Computed values

At the DFT-PBEsol level, tetragonal ErS₂ (No. 129) (remark: doubtful) shows a DOS within ~0.2 eV of EF of 1.176 states/eV per atom and a spin polarisation in the vicinity of the Fermi level of -87.64 %.

According to DFT (LDA), NbMo (Cmmm) (at 4 GPa) has a DOS within ~0.2 eV of EF of 0.575 states/eV per atom and an average vF of 8.343 10⁵ m/s.

At the DFT (LDA) level, rhombohedral GeSb₂S₂Te₂ (No. 166) (remark: doubtful) shows a DOS within ~0.2 eV of EF of 0.045 states/eV per atom.

According to DFT-PBEsol, hexagonal ordered Ta₀.₅Nb₀.₅P (No. 187) has a DOS within ~0.2 eV of EF of 0.176 states/eV per atom and an average vF of 3.519 10⁵ m/s.

According to DFT-PBEsol, HfCu (R-3m) has a DOS within ~0.2 eV of EF of 1.118 states/eV per atom, an average vF of 3.339 10⁵ m/s and a relative total energy (Cm phase taken as zero) of 311.7 meV atom⁻¹.

According to DFT (r2SCAN), orthorhombic ordered Hf₀.₇₅Ti₀.₂₅N (No. 65) ((100) plane strained biaxially by -1%) has a DOS within ~0.2 eV of EF of 0.343 states/eV per atom, an energy difference ΔE with respect to the unstrained lattice of 4.183 meV atom⁻¹ and a mean biaxial stress (tension positive) of -5.841 GPa.

According to DFT (r2SCAN), SnPtTe4 (P2/m) has a DOS within ~0.2 eV of EF of 0.340 states/eV per atom.

According to rev-vdW-DF2, trigonal PbSi₄C₃Ge₂ (No. 156) has a DOS within ~0.2 eV of EF of 0.152 states/eV per atom.

At the MS2 level, cubic Er₃AlN (No. 221) shows a DOS within ~0.2 eV of EF of 1.222 states/eV per atom, a spin polarisation in the vicinity of the Fermi level of -78.00 % and a maximum local spin moment of 2.766 Bohr magnetons.

At the DFT-PBE level, AgAsSe2 (R-3m) (at 1.5 GPa) shows a DOS within ~0.2 eV of EF of 0.112 states/eV per atom.

As measured, Co0.5Pd0.5 (alloy, Fm-3m) has an ordered moment of 1.97 μB (for Co, magnetic diffuse neutron scattering). At the DFT-PBEsol level, hexagonal CoPd (No. 187) shows a DOS within ~0.2 eV of EF of 1.004 states/eV per atom, an average vF of 3.380 10⁵ m/s, a spin polarisation in the vicinity of the Fermi level of -72.58 % and a maximum local spin moment of 1.915 Bohr magnetons.

As measured, HfRh3 (Pm-3m) has a melting point of 2278 K (quoted from Okamoto's review of the experimental Hf-Rh phase diagram). According to DFT-PBEsol, L12 HfRh₃ has a DOS within ~0.2 eV of EF of 0.856 states/eV per atom, an average vF of 4.394 10⁵ m/s and a melting point of 2294 K.

At the revPBE level, monoclinic SrZrNi₄P₄ (No. 12) (pressure: 9 GPa) shows a DOS within ~0.2 eV of EF of 0.313 states/eV per atom.

At the DFT-PBEsol level, NiSi (Pmmn) (-1.5% uniaxial strain along [001]) shows a DOS within ~0.2 eV of EF of 0.272 states/eV per atom, an average vF of 5.871 10⁵ m/s, an energy difference ΔE with respect to the unstrained lattice of 3.089 meV atom⁻¹ and a longitudinal stress in uniaxial tension (+) or compression (−) of -5.971 GPa.

According to DFT (r2SCAN), monoclinic Ag₂CuSn (No. 11) ((010) plane strained biaxially by -0.75%) has a DOS within ~0.2 eV of EF of 0.242 states/eV per atom, an energy difference ΔE with respect to the unstrained lattice of 0.761 meV atom⁻¹ and a mean biaxial stress (tension positive) of -0.885 GPa.

At the DFT (r2SCAN) level, orthorhombic CoNbO₄ (No. 65) (pressure: 15 GPa) shows a DOS within ~0.2 eV of EF of 0.140 states/eV per atom.

According to DFT-PBE, TaNbN (P4/nmm) (+1.6% uniaxial strain along [110], other dimensions held) has a DOS within ~0.2 eV of EF of 0.532 states/eV per atom.

At the PW91 level, Cs2IrCl6 (Fm-3m) shows a DOS within ~0.2 eV of EF of 0.738 states/eV per atom, a spin polarisation in the vicinity of the Fermi level of -86.97 % and a maximum local spin moment of 0.546 Bohr magnetons.

At the DFT-PBE level, orthorhombic FePd₃B₂ (No. 42) (remark: not the ground state) shows a DOS within ~0.2 eV of EF of 0.672 states/eV per atom, a spin polarisation in the vicinity of the Fermi level of -41.58 % and a maximum local spin moment of 2.562 Bohr magnetons.

At the DFT-PBEsol level, monoclinic PtPd₂NiSi₄ (No. 6) (+2% biaxial (001) strain at constant perpendicular cell length) shows a DOS within ~0.2 eV of EF of 0.270 states/eV per atom.

At the DFT (r2SCAN) level, trigonal NbZr₂CN₂ (No. 156) shows a DOS within ~0.2 eV of EF of 0.319 states/eV per atom.

According to DFT-PBE, rhombohedral NbCu (No. 166) has a DOS within ~0.2 eV of EF of 0.887 states/eV per atom and an average vF of 5.263 10⁵ m/s.

According to DFT (r2SCAN), rhombohedral TiBi₂AlO₆ (No. 148) ((0001) plane strained biaxially by +2.4%) has a DOS within ~0.2 eV of EF of 0.240 states/eV per atom.

At the PBE+D3(BJ) level, orthorhombic La₃Si₇ (No. 65) shows a DOS within ~0.2 eV of EF of 0.507 states/eV per atom.